TiAl3-type TaPd3, uniaxial strain ∥ [100]: +3.6% by DFT-LDA (remark: without LO-TO splitting) => top zone-centre optical mode 220 cm⁻¹
Mo2O3 (molybdenum(III) oxide) in R-3c by PET-MAD-S 1.6 (machine-learned potential) (remark: without LO-TO splitting) => top zone-centre optical mode 661 cm⁻¹
V2Co3Ni in Cmmm, under 2.5 GPa by r²SCAN (remark: without LO-TO splitting) => top zone-centre optical mode 317 cm⁻¹
Nb3Cu in Cmmm by GGA-PBEsol (remark: without LO-TO splitting) => top zone-centre optical mode 232 cm⁻¹
MgZn3Se3Te in Amm2 by r²SCAN (remark: without LO-TO splitting) => top zone-centre optical mode 286 cm⁻¹
Ga4AlAs3N2 in C2, under 4 GPa by HISS (remark: without LO-TO splitting) => top zone-centre optical mode 635 cm⁻¹
InGaO3 in Cmc2_1, uniaxial strain ∥ [100]: -1.5% by r²SCAN+D3(BJ) (remark: without LO-TO splitting) => top zone-centre optical mode 733 cm⁻¹
CaCo2Si2N in I4/mmm by r²SCAN (remark: without LO-TO splitting) => top zone-centre optical mode 970 cm⁻¹
Ga3AlP2Sb2 in Cmm2, +4.5% strain along the [001] axis, no transverse cell relaxation by HSE (remark: without LO-TO splitting) => top zone-centre optical mode 367 cm⁻¹
Ca4N2ClI in R-3m, (11-20) biaxial strain, ε_∥ = +2.4%, ε_⊥ = 0 by HSE (remark: without LO-TO splitting) => top zone-centre optical mode 479 cm⁻¹
Na4RaP2 in R-3m by r²SCAN (remark: without LO-TO splitting) => top zone-centre optical mode 242 cm⁻¹
Pb2HgSTe2 in Imm2 by GGA-PBEsol (remark: without LO-TO splitting) => top zone-centre optical mode 154 cm⁻¹
Br3F in Cmc21, at 4 GPa by rVV10 (remark: without LO-TO splitting) => top zone-centre optical mode 316 cm⁻¹
TiMoS3Se in P3m1, uniaxial strain ∥ [11-20]: +2.25% by r²SCAN+D3(BJ) (remark: without LO-TO splitting) => top zone-centre optical mode 423 cm⁻¹
Ag4Ti2S2Te3Se in P1 by PET-OMat-S (machine-learned potential) (remark: without LO-TO splitting) => top zone-centre optical mode 361 cm⁻¹
ZnHg3Se4 in Amm2 by GGA-PBEsol (remark: without LO-TO splitting) => top zone-centre optical mode 189 cm⁻¹
Hg5Se2Te3 in R3m by GGA-PBEsol (remark: without LO-TO splitting) => top zone-centre optical mode 165 cm⁻¹
BeCd2Te3 in P3m1, (0001) biaxial strain, ε_∥ = +2.4%, ε_⊥ = 0 by r²SCAN (remark: without LO-TO splitting) => top zone-centre optical mode 462 cm⁻¹
KNaTl2I4 in P2/m, uniaxial strain ∥ [100]: -3% by GGA-PBEsol (remark: without LO-TO splitting) => top zone-centre optical mode 128 cm⁻¹
fluorite-type PtAl2 in Fm-3m by GGA-PBEsol (remark: without LO-TO splitting) => top zone-centre optical mode 298 cm⁻¹
CsIBr2 (cesium dibromoiodide) in P6_3/mmc by DFT-LDA (remark: without LO-TO splitting) => top zone-centre optical mode 214 cm⁻¹
alpha-vanadium pentoxide in Pmmn, [010]–[100] shear strain: +1.5% by r²SCAN (remark: without LO-TO splitting) => top zone-centre optical mode 1054 cm⁻¹ [experimental value: unstrained V2O5 (Pmmn): highest zone-centre phonon = 992 cm⁻¹ (Raman spectroscopy)]
HgGa4P4Te in R3m by r²SCAN (remark: without LO-TO splitting) => top zone-centre optical mode 371 cm⁻¹
K3GeSe3 in C2/m by GGA-PBEsol (remark: without LO-TO splitting) => top zone-centre optical mode 291 cm⁻¹